Computed values

Compound; Space group; Case; Theory; Formation enthalpy [eV/atom]; lab value
SnTi3B; Pm-3m, cubic; -; r2SCAN+rVV10; -0.55; -
SrIr2Si2; I4/mmm; -; r2SCAN+rVV10; -0.95; -
NbSi31; I-43m, cubic; -; r2SCAN; 0.10; -
Ga16AsN15; P3m1; -; r2SCANh; -0.56; -
ScAu4; I4/m; -; r2SCAN; -0.58; formation enthalpy -286.5 kJ/mol (high-temperature direct synthesis calorimetry)
Lu2Ir2Ga; Immm; -; r2SCAN; -0.98; -
Ir2SrGe2; I4/mmm, tetragonal; -; r2SCAN+rVV10; -0.72; -
CaIr2Si2; I4/mmm; -; r2SCAN+rVV10; -1.01; -
BaGaSiH; P3m1; -; r2SCAN+rVV10; -0.55; -
PdLu8Na7S16; R3m, rhombohedral; -; PBEsol; -1.75; -
Y2SbSe; P4/mmm, tetragonal; -; r2SCAN+rVV10; -1.72; -
Mg26CuO27; I4/mmm, tetragonal; -; r2SCAN; -2.91; -
Y2Ir2Cd; Immm; -; r2SCAN; -0.76; -
hexagonal ReB2; -; -; r2SCAN+rVV10; -0.46; -
CsCl-type OsZr; -; -; r2SCAN; -0.62; -
LaMg2Si2; P4/mmm; -; r2SCAN; -0.53; -
Ga15BiN16; P3m1, trigonal; -; r2SCANh; -0.50; -
AlYCl; P-3m1, trigonal; -; r2SCAN+rVV10; -1.42; -
Sr2CuO2Br; R-3m; -; r2SCAN+rVV10; -2.30; -
ZnCu2Zr; Fm-3m, cubic; -; r2SCAN+rVV10; -0.25; -
Zn16S15F; I-43m; -; r2SCAN; -0.97; -
antiperovskite SnBa3O; -; -; r2SCAN+rVV10; -1.67; -
SnLa2Te; P4/mmm, tetragonal; -; r2SCAN+rVV10; -1.43; -
Ga32As31N; P-43m; no spin; r2SCAN; -0.43; -